{"formula": "ordered Ge0.3Si0.7", "sg": "C2, monoclinic", "case": "Sn_Ge (site 1 of 2), substituted fraction x = 1/9", "xc": "HSE06@PBE", "theoretical largest gap near EF [eV]": 1.138, "theoretical highest occupied to lowest unoccupied eigenvalue gap [eV]": 1.138, "measured": "Ge0.3Si0.7 (alloy, amorphous): optical gap 1.5 eV (film, hydrogenated (a-SiGe:H), Tauc plot)"}
{"formula": "MgTiN2", "sg": "Pnma, orthorhombic", "xc": "PBE", "theoretical largest gap near EF [eV]": 0.634, "theoretical highest occupied to lowest unoccupied eigenvalue gap [eV]": 0.634}
{"formula": "Mg2BiSb3O12", "sg": "Cmm2, orthorhombic", "case": "V_Mg⁰ (site 1 of 2), 36-atom host supercell", "xc": "HSE06", "remark": "doubtful", "theoretical largest gap near EF [eV]": 1.400}
{"formula": "ordered PbW0.5Mo0.5O4", "sg": "C2, monoclinic", "xc": "PBE", "theoretical largest gap near EF [eV]": 2.989, "theoretical highest occupied to lowest unoccupied eigenvalue gap [eV]": 2.989}
{"formula": "GeSi3O8", "sg": "C2/m", "case": "N substituting for O (site 1 of 3), 1 in 24", "xc": "LDA", "theoretical largest gap near EF [eV]": 2.992, "theoretical highest occupied to lowest unoccupied eigenvalue gap [eV]": 0.513}
{"formula": "ordered MoS1.5Se0.5", "sg": "P-3m1, trigonal", "xc": "LDA", "theoretical largest gap near EF [eV]": 0.341, "theoretical highest occupied to lowest unoccupied eigenvalue gap [eV]": 0.341, "measured": "MoS1.5Se0.5 (alloy, P63/mmc): optical gap 1.79 eV (1 layer, photoluminescence)"}
{"formula": "LiScBi2O7", "sg": "C2, monoclinic", "case": "N_O (site 3 of 4), x_N = 14.3%", "xc": "PBEsol", "theoretical largest gap near EF [eV]": 2.298, "theoretical highest occupied to lowest unoccupied eigenvalue gap [eV]": 0.462}
{"formula": "2H-molybdenum(IV) sulfide", "sg": "P6_3/mmc, hexagonal", "case": "biaxially strained by +0.75% in the (0001) plane", "xc": "optB88-vdW", "theoretical largest gap near EF [eV]": 0.755, "theoretical highest occupied to lowest unoccupied eigenvalue gap [eV]": 0.755}